Simulation summary

Within B3LYP, X2-O5SiY2 (space group C2/c) is found to have a mean atomic volume of 13.8 Å^3/atom. Measurements on it find a volume of 13.83 Å³/atom (diffraction).